Calculated properties

Al2C3Hf2 in C2/m, No. 12 by GGA-PBEsol -> electronic density of states near the Fermi level (within about 0.2 eV) 0.287 states/eV per atom
CP2Si in Pmn2_1, No. 31 by r²SCAN+D3(BJ) -> electronic density of states near the Fermi level (within about 0.2 eV) 0.057 states/eV per atom
Rh2NiCuAl4 in Amm2, at 20 GPa by HSE -> electronic density of states near the Fermi level (within about 0.2 eV) 0.242 states/eV per atom
IrRu7 in I4/mmm, No. 139, in the unit cell of Fe7Ir by MS0 -> electronic density of states near the Fermi level (within about 0.2 eV) 1.192 states/eV per atom
AuIn2Ti3 in P4/mmm, No. 123, -1.5% biaxial strain parallel to (001) by optB88-vdW -> electronic density of states near the Fermi level (within about 0.2 eV) 0.966 states/eV per atom
AlRu5Ta4 in P4/mmm, No. 123 by BEEF-vdW -> electronic density of states near the Fermi level (within about 0.2 eV) 0.783 states/eV per atom
bcc tungsten, uniaxially strained by -2.25% along [111] by SCAN+rVV10 -> electronic density of states near the Fermi level (within about 0.2 eV) 0.420 states/eV per atom, mean magnitude of the group velocity on the Fermi surface 8.770 10⁵ m/s, applied uniaxial stress (σ > 0 for tension) -9.975 GPa
SnTi3 in Pm-3m, No. 221, biaxially strained by +2.4% in the (110) plane, cell otherwise fixed by WC -> electronic density of states near the Fermi level (within about 0.2 eV) 1.555 states/eV per atom, mean magnitude of the group velocity on the Fermi surface 1.735 10⁵ m/s
Co2VY2 in Immm, No. 71, in the unit cell of Y2TaCo2 by vdW-DF-cx -> electronic density of states near the Fermi level (within about 0.2 eV) 1.247 states/eV per atom
RhCuAl2 in P4/mmm by BEEF-vdW -> electronic density of states near the Fermi level (within about 0.2 eV) 0.315 states/eV per atom, mean magnitude of the group velocity on the Fermi surface 6.996 10⁵ m/s
Pt4Ru5 in I4/mmm, No. 139 by HSE -> electronic density of states near the Fermi level (within about 0.2 eV) 0.568 states/eV per atom
GeMn3 in Pm-3m, No. 221, [001]–[110] shear strain: +3% by mBEEF -> electronic density of states near the Fermi level (within about 0.2 eV) 0.839 states/eV per atom, mean magnitude of the group velocity on the Fermi surface 1.580 10⁵ m/s, spin polarization near EF -76.97 %, highest spin moment of any atom 2.403 μB; vs lab value: GeMn3 (P63/mmc): ordered moment 2.5 μB (for Mn, roughly, at 100 K, by neutron diffraction, on a powder)
Nb3Ru in Pm-3n, No. 223 by TASK -> electronic density of states near the Fermi level (within about 0.2 eV) 0.640 states/eV per atom
Pd2AuSn4 in R-3m, at 2.5 GPa by WC -> electronic density of states near the Fermi level (within about 0.2 eV) 0.337 states/eV per atom
NbRh2Zr2 in Immm, No. 71 by optB88-vdW -> electronic density of states near the Fermi level (within about 0.2 eV) 0.950 states/eV per atom
Mg3Ni2PdGa3 in P-6, +2% uniaxial strain along [11-20], other dimensions held by r²SCAN -> electronic density of states near the Fermi level (within about 0.2 eV) 0.439 states/eV per atom, applied uniaxial stress (σ > 0 for tension) 3.329 GPa